Simulation summary

GGA-PBEsol gives YAlO₃ (space group R3̄c) a density of 5.417 g/cm³, a mean distance to the nearest neighbour of 1.956 Å, a lattice constant a of 5.257 Å, a lattice constant c of 12.60 Å and a mean distance from the Y site to its 12 nearest neighbours of 2.625 Å. In the lab, YAlO3 (orthorhombic perovskite, Pnma) shows a density of 5.35 g/cm³. r2SCAN+SOC gives Hf2TaTiSi4 (space group Pm) a calculated band gap of 0.00 eV. PBE+D3(BJ) gives ordered WS₁.₇₅Te₀.₂₅ (space group P3m1) (+3% uniaxial strain along [11-20]) a lattice constant a of 3.203 Å, a lattice constant c of 24.57 Å, a density of 8.129 g/cm³, a mean distance to the nearest neighbour of 2.429 Å, a shortest distance from W to its first shell of neighbours of 2.394 Å and a longest distance from W to its first shell of neighbours of 2.714 Å. r²SCAN predicts that Y₂CdP₂Br₂ (space group R3m) (+0.75% biaxial strain in the (0001) plane) has a volume of 29.7 Å³ per atom. GGA-PBEsol predicts that LaScO₃ (space group P3m1) (at 3 GPa) has a volume of 13.2 Å³ per atom. Experiment gives LaScO3 (Pnma) at ambient pressure a volume of 13.31 Å³/atom (diffraction). r²SCAN predicts that TaNbWC₃ (space group P3m1) (-1.5% biaxial strain in the (0001) plane) has a lattice constant a of 3.090 Å, a lattice constant c of 7.790 Å, a density of 12.73 g/cm³, a mean distance to the nearest neighbour of 2.192 Å, a shortest distance from Ta to its first shell of neighbours of 2.198 Å and a longest distance from Ta to its first shell of neighbours of 2.222 Å. GGA-PBE gives Fe₃Ni₂ (space group C2/m) (-0.75% uniaxial strain along [001]) a longest distance from Fe to its first shell of neighbours of 2.859 Å and a mean transverse strain of 0.140 %. GFN1-xTB (tight binding) gives SnGe (space group F-43m) a shear modulus (Hill average) of 22.66 GPa, a Young's modulus (Hill average) of 60.91 GPa, an elastic constant C11 of 86.39 GPa, an elastic constant C12 of 54.31 GPa and an elastic constant C44 of 28.57 GPa. GGA-PBE gives Fe₂IrNi₅ (space group I4/mmm) a formation energy of -0.08 eV per atom. r²SCAN gives hexagonal Mg₂Ni (-2.4% biaxial strain in the (10-10) plane) a density of states within about 0.4 eV of the Fermi level of 0.444 states/eV per atom. GGA-PBEsol gives rock-salt VO (remark: doubtful: the cell is unstable against strain in DFT) an elastic constant C11 of 518.7 GPa, an elastic constant C12 of 154.2 GPa and an elastic constant C44 of -73.11 GPa. DFT-LDA gives ordered Sc₀.₄In₀.₄Ga₀.₂N (space group R3m) (-0.75% biaxial strain in the (0001) plane) an electron effective mass of 0.47 electron masses. AM05 gives CoBi (space group P6₃/mmc) a lowest optical phonon at the zone centre (negative if imaginary) of 111.2 cm⁻¹. r²SCAN predicts that La2Lu2Si3 (space group P-6m2) (at 1.5 GPa) has a density of states within about 0.2 eV of the Fermi level of 1.058 states/eV per atom. PBE+D3 gives Bi2Te3 (space group R-3m) (remark: without LO-TO splitting) a highest zone-center phonon of 140 cm⁻¹. As measured, it has a highest zone-centre phonon of 134 cm⁻¹ (single crystal, 298 K, A1g Raman mode, bulk, Raman spectroscopy). MACE-MPA-0+D3(BJ) (machine-learned potential) predicts that tetragonal BiOCl (space group P4/nmm) has a volume of 18.6 Å³ per atom. In the lab, BiOCl (P4/nmm) shows a volume of 18.52 Å³/atom (diffraction). PET-OMat-S (machine-learned potential) gives ordered W₀.₅Mo₁.₅AgPt (space group Pmm2) a bulk modulus of 222 GPa. r²SCAN predicts that alpha-CdSO₄ (space group Pmn2₁) (+3% biaxial strain in the (001) plane) has a calculated smallest direct gap of 3.985 eV. GGA-PBEsol gives In₅AlAs₂Sb₄ (space group P3m1) a volume of 32.0 Å³ per atom. PET-OMat-S (machine-learned potential) gives In4GaN2As3 (space group R3m) an elastic constant C11 of 52.83 GPa, an elastic constant C12 of 71.74 GPa, an elastic constant C13 of 42.30 GPa, an elastic constant C33 of 130.8 GPa and an elastic constant C44 of 22.68 GPa. GGA-PBE gives InGaAlN3 (space group Cc) (+1.6% uniaxial strain along [010]) an energy relative to the unstrained cell of 2.331 meV/atom and a uniaxial stress, positive in tension of 3.767 GPa. r²SCAN predicts that PtCo₂NiSi₈ (space group C2/m) has a volume of 13.3 Å³ per atom. TPSS predicts that CuPt-ordered In₀.₅Ga₀.₅Sb has a volume of 32.7 Å³ per atom. r²SCAN gives Ca₂TiSnO₆ (space group Pmm2) (remark: without LO-TO splitting) a highest zone-center phonon of 804 cm⁻¹.